DFT results

r²SCAN run on Rb2CaMgF6 in Fm-3m (remark: without LO-TO splitting) finished: highest phonon wavenumber at q = 0 (without LO–TO splitting) = 479 cm^-1
SevenNet-0 (machine-learned potential) run on NbCrN in P4/nmm finished: V/N = 11.4 Å³ per atom; vs observed: volume = 11.36 Å³/atom (diffraction)